Computed values

| compound | space group | experiment | theory | volume [Å³/atom] |
|---|---|---|---|---|
| Zr3Tc2Ga | P4/mmm | - | DFT-r2SCAN | 18.0 |
| Ti3Os2Zn | P4/mmm | - | DFT-r2SCAN | 14.8 |
| Cu9BaGe4 | I4/mcm, No. 140 | volume = 14.91 Å³/atom (diffraction) | DFT-r2SCAN | 14.7 |
| SnCa3Se4 | P4/mmm, No. 123 | - | DFT-r2SCAN | 26.5 |
| α-KNO3 | Pnma | volume = 15.96 Å³/atom (298 K, diffraction) | DFT-r2SCAN | 15.5 |
| GaBe2CuSe4 | I-42m, No. 121 | - | DFT-r2SCAN | 19.4 |
| cupric iodate | P21, No. 4 | - | r2SCAN+U | 14.7 |
| Ti4Al | Imma | - | DFT-r2SCAN | 16.9 |
| tantalum(II) oxide | Pm-3m, No. 221 | TaO (Fm-3m): volume = 10.81 Å³/atom (diffraction) | DFT-r2SCAN | 12.4 |
| Ni13Fe3 | P4/mmm, No. 123 | - | DFT-r2SCAN | 10.7 |
| CeSc3(BO3)4 | R32 | volume = 11.03 Å³/atom (diffraction) | DFT-r2SCAN | 11.1 |
| Cu2Ag2O3 | I41/amd, No. 141 | volume = 13.22 Å³/atom (diffraction) | DFT-r2SCAN | 13.2 |
| ZnNiBa2 | Amm2, No. 38 | - | r2SCAN+rVV10 | 32.6 |
| AlCa2F7 | Pnma, No. 62 | volume = 12.84 Å³/atom (diffraction) | r2SCAN+rVV10 | 12.6 |
| Pd2SbPo | P-6m2, No. 187 | - | r2SCAN+rVV10 | 21.9 |
| HfCu4Te4 | I-42m, No. 121 | - | HSEsol | 24.2 |